Formula & Symmetry & observed & Functional & E$_{form}$ [eV atom⁻¹] \\
\hline
intermetallic VGa$_{2}$ & P6$_{2}$22 & - & MACE-MPA-0 (machine-learned potential) & -0.13 \\
ScInO$_{3}$ (scandium indium oxide) & Pm-3m & - & DFT-PBE & -1.78 \\
MoWSe$_{6}$ (molybdenum tungsten selenide) & P4mm & - & DFT-PBEsol & 0.20 \\
Heusler MnNi$_{2}$Al & - & MnNi2Al (alloy, Pm-3m): formation enthalpy = -128 kJ/mol (high-temperature direct reaction calorimetry) & DFT (LDA) & -0.32 \\